At the r²SCAN+SOC level, hexagonal Pd₅AuSn₃ (P6₃/mcm, #193) shows a volume of 17.1 Å³/atom.
At the HSE06+D3 level, monoclinic C₁₀H₂Br₂O₂S₂ (C2/c, #15) shows a mean electron mass of 3.69 m_e.
At the HSE level, monoclinic B₂SbAs (Cm, #8) (Cm order with 50% unlike pairs) shows a volume of 15.7 Å³/atom.
At the GGA-PBEsol level, cubic VCu₇ (Fm-3m, #225) shows a density of states within about 0.2 eV of the Fermi level of 0.645 states/eV per atom, a spin polarisation near the Fermi level of 25.84 %, a shear modulus (Hill average) of 52.30 GPa, a Young's modulus (Hill average) of 141.4 GPa, an elastic constant C11 of 192.1 GPa and an elastic constant C12 of 143.2 GPa.
According to GGA-PBEsol, Cs2RbKCd4P4 (C2/m) (+2% biaxial strain in the (010) plane) (remark: doubtful: the gap is so narrow that the bands may be crossed or inverted) has a theoretical smallest direct gap of 0.129 eV.
Experiment gives NpFe2 (Fd-3m) an ordered moment of 1.1 μB (cubic Laves phase (MgCu2 type), for Fe, neutron diffraction or Mössbauer). According to r²SCAN-L, cubic NpFe₂ (Fd-3m, #227) has a density of states within about 0.2 eV of the Fermi level of 2.199 states/eV per atom, a spin polarisation near the Fermi level of -39.51 % and a largest spin moment on one atom of 1.127 μB.
At the HSE level, orthorhombic Sr₂CaSe₃ (Cmcm, #63) (+1.12% shear strain between [001] and [010]) shows a mean distance to the nearest neighbour of 3.057 Å, a shortest distance from Se to its first shell of neighbours of 3.022 Å and a longest distance from Se to its first shell of neighbours of 3.159 Å.
According to PET-OMat-S (machine-learned potential), trigonal HfSi₅CGe₅ (P3m1, #156) (remark: without LO-TO splitting) has a top optical phonon of 713 cm-1.
Experimentally, KSnAs (P63mc) has an optical gap of 0.65 eV (from a Tauc plot for an indirect gap, at an unstated temperature, by diffuse reflectance). According to r²SCAN, hexagonal KSnAs (P6₃mc, #186) has a theoretical band gap of 0.66 eV.
At the GFN1-xTB (tight binding) level, Ga5AlN6 (Pmm2) shows an elastic Debye temperature of 467.0 K.
At the GGA-PBEsol level, LuFeNS (P4/mmm) (remark: not the ground state) shows an elastic constant C12 of 117.3 GPa, an elastic constant C13 of 39.45 GPa, an elastic constant C33 of 216.4 GPa, an elastic constant C44 of 43.73 GPa, a largest spin moment on one atom of 2.799 μB and a Poisson's ratio (Hill average) of 0.256.
At the vdW-DF-C09 level, rhombohedral Ag₃CuSe₂ (R32, #155) shows a volume of 20.9 Å³/atom.
At the LAK level, Zr2Pt2GaAl (P-6m2) shows a theoretical band gap of 0.00 eV.
According to r²SCAN, tetragonal LuAgSe₂ (P-42₁m, #113) has a volume of 23.5 Å³/atom.
According to rVV10, HfSnSe4 (P-1) has a density of states within about 0.4 eV of the Fermi level of 0.395 states/eV per atom.
At the PET-OMAD-S+D3(BJ) (machine-learned potential) level, orthorhombic CBr₃F (Pnma, #62) (at 4.5 GPa) (remark: without LO-TO splitting) shows a top optical phonon of 1037 cm-1.